First-principles data

When Ni2La2GeAs [P-6m2] is calculated with r2SCAN, the c-axis resistivity–mean free path product is 152.4 10⁻¹⁶ Ω m².

We ran HSE06 on CsRb2P [Fm-3m] and found that its ΔE_f is -0.1 eV/atom.

Experiment gives Co2GaTa (Fm-3m) a volume of 12.99 Å³/atom (diffraction). When Co2GaTa [I4/mmm] is calculated with r2SCAN, the average volume per atom is 13 A^3/atom.

We ran SevenNet-l3i5 (machine-learned potential) on Ga4PAsSb2 [R3m] and found that its lowest zone-center optical phonon frequency (negative if imaginary) is 40.20 cm^-1.

We ran PBEsol on MgLi2SiTe4 [I-42m] (-1% uniaxial strain along [100]) and found that its E_strained − E_unstrained is 0.178 meV per atom and its uniaxial tensile stress (negative in compression) is -0.190 GPa.

We ran N12 on Ga4N2PSb [Cm] (remark: doubtful: it includes the strain energy of another functional's geometry) and found that its ΔE_f is 0.0 eV/atom.

We ran PET-OMAD-S (machine-learned potential) on AlMo2TiN4 [P3m1] and found that its G_H is 58.65 GPa, its Young's modulus (Voigt–Reuss–Hill average) is 161.8 GPa, its elastic modulus C11 is 269.6 GPa, its elastic modulus C12 is 165.1 GPa, its elastic modulus C13 is 192.0 GPa and its elastic modulus C33 is 446.6 GPa.

We ran PBEsol on spinel cadmium indium oxide (under biaxial strain of -1% in the (110) plane) (remark: doubtful) and found that its mean clamped-ion dielectric constant is 5.022 and its zero-frequency electronic refractive index (directional average) is 2.241.

We ran r2SCAN on BaPtZn2Si [I4mm] and found that its average DOS within approximately ±0.2 eV of the Fermi level is 0.385 states/eV per atom.

When La4Sc [R-3m] (at 0.5 GPa) is calculated with PBEsol, the lowest zone-center optical phonon frequency (negative if imaginary) is 31.03 cm^-1.

We ran optB88-vdW on AsSBr [P-1] and found that its hole effective mass m_h* harmonically averaged over directions is 0.993 m_e.

When Cs2TeICl5 [I4mm] is calculated with PBEsol, the transverse acoustic velocity v_T in polycrystalline form is 1.252 km s⁻¹ and the Debye temperature derived from elastic moduli is 127.8 K.